DFT results

Task: estimate the PBEsol result for AuIn$_{2}$ (P6$_{3}$/mmc).
Answer: volume per atom 22.4 A^3/atom
As measured, AuIn2 (Fm-3m) has a volume of 22.91 Å³/atom (diffraction).

Task: estimate the r2SCAN result for IrNi$_{3}$ (Imm2).
Answer: volume per atom 11.6 A^3/atom

Q: What does HSE06 give for Cs$_{2}$Pb$_{2}$AsP (R3m) (1:1 superlattice)?
A: The volume per atom is 37.0 A^3/atom.

Q: What does r2SCAN+D3(BJ) give for 1T-NbS$_{2}$?
A: The volume per atom is 19.2 A^3/atom.

Q: What does r2SCAN+rVV10 give for Cr$_{2}$B (I4/mcm)?
A: The volume per atom is 9.2 A^3/atom.
In the lab, it shows a volume of 9.67 Å³/atom (diffraction).

Q: What does HSE06 give for Ti2ZnCdMg4 (P4/mmm) (1 + 1 superlattice) (remark: not the ground state; doubtful)?
A: The volume per atom is 19.6 A^3/atom.

Q: What does PET-OMat-S (machine-learned potential) give for NbCo$_{2}$ (Fd$\bar{3}$m)?
A: The volume per atom is 12.6 A^3/atom.
In the lab, it shows a volume of 12.95 Å³/atom (diffraction).

Q: What does PBEsol give for ZrNbC (P$\bar{3}$m1) (4:4 superlattice)?
A: The volume per atom is 15.2 A^3/atom.

Q: What does PBEsol give for HfTiAg$_{2}$ (Pmm2) (3:3 superlattice)?
A: The volume per atom is 17.6 A^3/atom.

Q: What does HSE06 give for BaPtGaSnGe (Aem2) (1:1 superlattice)?
A: The volume per atom is 23.4 A^3/atom.

Task: estimate the SevenNet-l3i5 (machine-learned potential) result for CoGe$_{2}$ (I4/mcm).
Answer: volume per atom 14.3 A^3/atom

Q: What does PET-MAD-S 1.6 (machine-learned potential) give for CaSn$_{2}$Se$_{3}$ (P$\bar{3}$m1)?
A: The volume per atom is 27.3 A^3/atom.

Task: estimate the r2SCAN result for BaCaAu$_{6}$Ga$_{2}$ (P4mm) (1:1 superlattice).
Answer: volume per atom 22.5 A^3/atom

Task: estimate the vdW-DF3-opt2 result for AuAlSn (P4$_{2}$/mmc) (1:1 superlattice).
Answer: volume per atom 22.2 A^3/atom

Task: estimate the HSE06 result for Al$_{2}$AsP (P$\bar{3}$m1) (2:2 superlattice).
Answer: volume per atom 16.9 A^3/atom

Q: What does LDA give for AgAuP2O4 (Pm) (2 + 2 superlattice) (remark: doubtful: it relaxed to a cell whose proportions differ from the given one's by over 8%)?
A: The volume per atom is 13.6 A^3/atom.